formula; space group; case; theory; remark; atomic volume [Å³/atom]; experiment
Hf2Zn; I4/mmm, No. 139; -; WC; -; 19.1; -
3R-AgCrO2; -; -; PBEsol; -; 12.2; volume = 11.90 Å³/atom (diffraction)
Hf2N2O; C2/m, No. 12; -; MACE-MPA-0 (machine-learned potential); -; 12.0; -
B6N5As; Cm; -; LDA; -; 11.3; -
AlB2P3; Fmm2, No. 42; -; rev-vdW-DF2; -; 19.2; -
AlBN2; P-6m2, No. 187; -; PBE+D3; -; 12.3; -
AlN5Sc4; I4/m, No. 87; -; PBEsol; -; 10.7; -
LiSbO2; P3m1; at 2 GPa; PET-MAD-S 1.6+D3(BJ) (machine-learned potential); doubtful: it relaxed to a cell whose proportions differ from the given one's by over 8%; 15.2; -
MoRu2Al; Fm-3m; at 6 GPa; PBEsol; -; 13.6; -
BrCsFTl; P4mm, No. 99; -; LDA; -; 32.8; -
HfO4V; Cmmm, No. 65; under uniaxial strain of -1% in the [001] direction; PET-OMat-S (machine-learned potential); -; 11.5; -
BaEuHfO6Ti; F-43m, No. 216; -2% biaxial strain parallel to (001); PBE; -; 13.1; -